DFT results

| Crystal | Symmetry | System | Method | Remark | Result | experiment |
|---|---|---|---|---|---|---|
| Al2PAs | P3m1 | - | PBE | - | shear modulus (VRH average) 43.03 GPa; polycrystalline Young's modulus (Hill) 108.1 GPa; second-order elastic constant C11 136.9 GPa; second-order elastic constant C12 48.65 GPa; second-order elastic constant C13 34.36 GPa | - |
| SSeW | Cm, monoclinic | +1.6% biaxial strain in the (100) plane | LDA | - | calculated bandgap energy 0.64 eV | SSeW (P3m1): optical gap 1.9 eV (film, 1 layer, 0 K, photoluminescence) |
| Ba3Co4Pt4 | Cmcm, orthorhombic | - | PBE | - | average volume per atom 22.0 Å^3/atom | - |
| Li3TaO4 (trilithium tantalate) | Pmn21, orthorhombic | - | BLYP | - | average volume per atom 12.2 Å^3/atom | Li3TaO4 (C2/c): volume 9.39 Å³/atom (diffraction) |
| As2Ga2In2PSb | Pmm2, orthorhombic | -0.8% uniaxial strain along [001] | revPBE+D3(BJ) | - | total energy per atom referenced to zero strain 0.283 meV per atom; uniaxial stress σ (positive in tension) -0.435 GPa | - |
| Ge8Se3Te5 | Cm, monoclinic | - | PET-OMAD-S (machine-learned potential) | - | shear modulus (VRH average) 25.91 GPa; polycrystalline Young's modulus (Hill) 64.22 GPa; ν_VRH 0.239; polycrystalline longitudinal sound velocity 3.509 km s⁻¹; polycrystalline shear wave velocity 2.055 km s⁻¹; Debye temperature Θ_D from the average sound velocity 233.2 K | - |
| GeSi5W10 | Fmm2, orthorhombic | +3.6% uniaxial strain along [010], other dimensions held | PBEsol | - | mean nearest-neighbor separation 2.540 Å; shortest Si–neighbor distance in the first coordination shell 2.470 Å; longest Si–neighbour distance in the first coordination sphere 2.855 Å | - |
| SiO2 | Fd-3m | -1.2% uniaxial strain along [111] | PBEsol | - | lowest q = 0 optical phonon frequency ν_opt (minus sign if imaginary) -104.5 cm⁻¹ | - |
| InN2Sc | R-3m, rhombohedral | -1% biaxial strain in the (10-10) plane | PBE | - | total energy per atom referenced to zero strain 3.100 meV per atom; average in-plane stress (tensile positive) -3.917 GPa | - |
| Ni3Fe | Fm-3m | - | r2SCAN | - | magnetic moment per atom 1.18 μB/atom | Ni3Fe (Pm-3m): saturation moment per atom 1.183 μB (magnetic induction) |
| CdZnO2 | P-6m2 | - | PBE | - | ΔE_f -1.08 eV/atom | - |
| CNb2P | P3m1, trigonal | - | PBE | - | average volume per atom 16.9 Å^3/atom | - |
| GeSSe | - | ultrathin sheet | PBEsol | - | lowest q = 0 optical phonon frequency ν_opt (minus sign if imaginary) 119.4 cm⁻¹ | - |
| CoOSSr | Cmcm, orthorhombic | - | MACE-MPA-0 (machine-learned potential) | not the ground state | average volume per atom 17.7 Å^3/atom | - |
| AlIn3O6 | R3, rhombohedral | - | RPBE | - | conduction-band effective mass 0.23 m₀ | - |
| Al2As3Ga | P-3m1, trigonal | - | PET-OMat-S (machine-learned potential) | - | shear modulus (VRH average) 29.78 GPa; polycrystalline Young's modulus (Hill) 78.75 GPa; second-order elastic constant C11 116.0 GPa; second-order elastic constant C12 46.94 GPa; second-order elastic constant C13 60.59 GPa; second-order elastic constant C33 96.50 GPa | - |
| GaHg4Ni5 | P4/m, tetragonal | - | PBE | - | ΔE_f 0.09 eV/atom | - |
| LiFePO4 (lithium iron(II) phosphate) | R-3, rhombohedral | +1.5% biaxial strain in the (0001) plane | PET-OMat-S (machine-learned potential) | not the ground state | average volume per atom 12.2 Å^3/atom | unstrained LiFePO4 (Pnma): volume 10.41 Å³/atom (diffraction) |
| FeIn3Lu2 | P63/mmc, hexagonal | - | PBE | - | average volume per atom 23.2 Å^3/atom | - |
| Bi2MnNa2Zn | P-4m2, tetragonal | - | SevenNet-0 (machine-learned potential) | - | average volume per atom 26.5 Å^3/atom | - |
| TaNbN2 | P-6m2 | +1% uniaxial strain along [0001] | PBE | - | electronic density of states near the Fermi level (within about 0.2 eV) 0.058 states/eV per atom; total energy per atom referenced to zero strain 2.320 meV per atom; uniaxial stress σ (positive in tension) 7.274 GPa | - |
| O8Si3Sn | Cmmm, orthorhombic | - | PBEsol | - | average volume per atom 8.9 Å^3/atom | - |
| Co2MnO6Ti | R3, rhombohedral | - | PBEsol | - | average volume per atom 9.5 Å^3/atom | - |
| CoFeNi | P3m1, trigonal | -1.5% uniaxial strain along [0001] | PBE | - | magnetic moment per atom 1.57 μB/atom | unstrained Fe0.333Co0.333Ni0.333 (alloy, Fm-3m): saturation moment per atom 1.702 μB (5 K, SQUID magnetometry) |